First-principles data

Formula & Symmetry & Case & Method & Remark & Result & experimental value \\
\hline
MgNiF$_{4}$ & No. 65 & - & MACE-MPA-0 (machine-learned potential) & - & shear modulus (Hill average) 49.01 GPa; Young's modulus (Hill average) 126.8 GPa & - \\
Si2N2O & Cmc21 & Sb substituting for Si, 1 in 12 & r²SCAN & - & net spin moment of the cell 1 μB; largest spin moment on one atom 0.220 μB & - \\
BaAl4 & I4/mmm & (100) surface, 11.3 Å film & r²SCAN & - & work function 3.47 eV & - \\
Ge$_{3}$C & No. 156 & V$_{\mathrm{Ge}}^{×}$ (site 6 of 6), supercell of 32 atoms & PBE+D3(BJ) & doubtful: a label or description may not fit the structure that was computed & density of states within about 0.4 eV of the Fermi level 0.176 states/eV per atom & - \\
CdHg$_{2}$S$_{3}$ & No. 156 & (11$\bar{2}$0)-oriented surface, film thickness 4.2 Å & PBE & - & ionization energy 5.73 eV & - \\
Sn$_{2}$S$_{3}$Se & No. 46 & Bi$_{\mathrm{Sn}}$ (next to 4 S and 2 Se), substitution level 1/8 & r2SCAN+rVV10 & - & computed widest gap near the Fermi level 0.402 eV; computed gap between filled and empty levels 0.000 eV & - \\
Cd$_{2}$SSe & No. 160 & (11$\bar{2}$0)-oriented surface, film thickness 4.3 Å & LDA & doubtful: it includes the strain energy of another functional's geometry & surface energy 0.38 J/m2 & - \\
theta-Al$_{2}$O$_{3}$ & - & Ga$_{\mathrm{Al}}$ (6-fold site), substitution level 1/12 & PBE+D3 & doubtful: it includes the strain energy of another functional's geometry & substitution energy 2.95 eV & - \\
ScGeBiTe$_{4}$ & No. 160 & - & LDA & - & hole mass (harmonic mean over directions) 0.168 m_e & - \\
CdCl2-type CoCl$_{2}$ & - & two-dimensional (2D) nanosheet, 2L & HSE06 & - & largest spin moment on one atom 2.689 μB & - \\
In3Al2P4As & Cm & neutral Al vacancy (site 1 of 2), 30-atom cell & PBE & - & computed widest gap near the Fermi level 0.297 eV; computed gap between filled and empty levels 0.000 eV & - \\
NaNCO & R3m & (11-20) surface, 5.2 Å film & PBEsol & - & electron affinity 1.55 eV & - \\
PtS2 & P-3m1 & sheet, 4 layers & LDA & - & computed band gap 0.33 eV & PtS2 (P-3m1): optical gap 1.6 eV (nanostructure, 1 layer) \\
CuPt-ordered InGaAs$_{2}$ & - & Si$_{\mathrm{Ga}}$, substitution level 1/7 & PBE+D3(BJ) & doubtful: it includes the strain energy of another functional's geometry & substitution energy 1.35 eV & - \\
InAl$_{2}$N$_{3}$ & No. 156 & (11$\bar{2}$0)-oriented surface, film thickness 4.9 Å & PBE & - & mean distance to the nearest neighbour 1.882 Å; distance between the film's outermost nuclei 3.716 Å; shortest distance between two atoms 1.798 Å & - \\
W$_{2}$Se$_{3}$Te & No. 26 & two-dimensional (2D) nanosheet, 2L & r²SCAN & doubtful & ionization energy 5.36 eV & - \\